According to PBE+D3(BJ), AsSbSeTe2 (R3m, No. 160) has a cell volume per atom of 27.5 A^3/atom. As measured, BiVO4 (Pbcn) has a volume of 13.51 Å³/atom (diffraction). According to MACE-MPA-0 (machine-learned potential), BiVO4 (P4/nbm, No. 125) has a cell volume per atom of 13.1 A^3/atom. At the optB88-vdW level, AgInNF (P3m1, No. 156) shows a cell volume per atom of 18.6 A^3/atom. According to PBE, TiNbV2N4 (P3m1, No. 156) (biaxially strained by -1.5% in the (0001) plane) has a cell volume per atom of 10.9 A^3/atom. At the PBE level, TaNb2AsO10 (Pm, No. 6) (remark: doubtful: it relaxed to a cell whose proportions differ from the given one's by over 8%) shows a cell volume per atom of 16.4 A^3/atom. According to PBEsol, HfTiMoN3 (P3m1) (-1.5% biaxial strain in the (11-20) plane) has a cell volume per atom of 10.0 A^3/atom. Experimentally, LaAlO3 (Pm-3m) has a volume of 11.11 Å³/atom (diffraction). At the LDA+U level, cubic LaAlO3 shows a cell volume per atom of 10.5 A^3/atom. According to PBEsol, ScInN2 (P4/mmm) (-1% uniaxial strain along [110]) has a cell volume per atom of 11.9 A^3/atom. According to PET-OMAD-S (machine-learned potential), ordered Cu3Sn0.5Si0.5 (Pmm2, No. 25) (under uniaxial strain of -1.2% in the [010] direction) has a cell volume per atom of 12.6 A^3/atom. According to PBE, Li4OS (P-43m) has a cell volume per atom of 17.3 A^3/atom. At the LDA level, Pb2TeS (P4/mmm) shows a cell volume per atom of 28.6 A^3/atom. At the PBEsol level, RbTlMg2F6 (P4/mmm, No. 123) shows a cell volume per atom of 13.4 A^3/atom. Experimentally, unstrained TaCo3 (Pm-3m) has a volume of 12.36 Å³/atom (diffraction). At the BLYP level, L12 TaCo3 (Pm-3m, No. 221) (biaxially strained by -1.5% in the (110) plane) shows a cell volume per atom of 12.3 A^3/atom. At the LDA level, GePbC2 (P3m1) shows a cell volume per atom of 14.3 A^3/atom. At the optB88-vdW level, ReSSe (P63mc, No. 186) shows a cell volume per atom of 19.4 A^3/atom. At the PET-MAD-S 1.6 (machine-learned potential) level, LuGaN2 (P4/mmm, No. 123) shows a cell volume per atom of 11.6 A^3/atom.